Calculated properties

Compound, Space group, Case, Method, Remark, Result, measured
HfZrCN, P3m1, -, optB88-vdW, -, volume 12.3 Å³ per atom, -
tetragonal Rh1 Ru1 Ti2, "P4/mmm, no. 123", -, DFT-PBEsol, -, density of states within about 0.2 eV of the Fermi level 0.767 states/eV per atom; mean Fermi velocity 3.877 10⁵ m/s, -
cubic perovskite CsCdF3, "Pm-3m, no. 221", "under uniaxial strain of +2% in the [110] direction, other dimensions fixed", DFT-PBEsol, -, mean distance to the nearest neighbour 2.430 Å; shortest distance from Cs to its first shell of neighbours 3.162 Å; longest distance from Cs to its first shell of neighbours 3.225 Å, -
Pb2SSe, R-3m, +1% biaxial strain in the (0001) plane, DFT-PBEsol, -, lattice constant a 4.287 Å; lattice constant c 20.56 Å; density 8.000 g/cm³; mean distance to the nearest neighbour 2.991 Å; shortest distance from S to its first shell of neighbours 2.972 Å; longest distance from S to its first shell of neighbours 2.972 Å, -
orthorhombic Mo6 W1, "Fmmm, no. 69", -, PET-MAD-S 1.6 (machine-learned potential), -, energy of formation 0.00 eV per atom, -
tetragonal Ba2 O6 Pb1 Sn1, "P4/mmm, no. 123", under biaxial strain of -3% in the (001) plane, PET-OMAD-S (machine-learned potential), -, "energy relative to the unstrained cell 25.61 meV/atom; mean in-plane stress, positive in tension -9.734 GPa", -
trigonal Al6 As3 P1 Sb2, "P3m1, no. 156", -, DFT-PBEsol, doubtful: it includes the strain energy of another functional's geometry, energy of formation -0.18 eV per atom, -
HfSn2SiO8, Cmmm, -, DFT-PBE, -, mean electron mass 0.30 electron masses, -
γ-Si3N4, Fd-3m, -, SevenNet-l3i5+D3(BJ) (machine-learned potential), -, volume 8.3 Å³ per atom, Si3N4 (P63/m): volume 10.42 Å³/atom (diffraction)
tetragonal Ba3 Hf1 Nb2 O9, "P4/mmm, no. 123", -, DFT-r2SCAN, -, volume 14.0 Å³ per atom, -
GeSi3O8, Immm, -3% uniaxial strain along [010], PET-OMat-S (machine-learned potential), -, volume 8.3 Å³ per atom, -
ScF3, R-3c, -, DFT-PBEsol, -, static permittivity 8.1, -